rhombohedral Sb2SeTe2 (#160), +2% axial strain along [11-20] at fixed cross-section | PBE+D3(BJ) (remark: doubtful) | calculated band gap: 0.2 eV [lab value: unstrained Sb2SeTe2 (R-3m): band gap = 0.34 eV (296 K, optical transmission)]
tetragonal Sr2BiNbO6 (#87) | mBJ | calculated band gap: 2.7 eV
monoclinic Ti2SiO6 (#5) | DFT-HSE06 | calculated band gap: 5.5 eV
monoclinic Ga2In2PAs3 (#8) | DFT-PBEsol | calculated band gap: 0.0 eV
AuAg (R-3m) | DFT (LDA) | calculated band gap: 0.0 eV
CuInO2 (Pna21), at 8 GPa | DFT-HSE06 | calculated band gap: 1.0 eV
monoclinic HfZr4N5 (#12), fixed HfTi4N5 cell | DFT (LDA) | calculated band gap: 0.0 eV
Nb (Im-3m), at 15 GPa | DFT-PBE | calculated band gap: 0.0 eV [lab value: Nb (Im-3m) at ambient pressure: band gap = 0 eV (a metal, no gap)]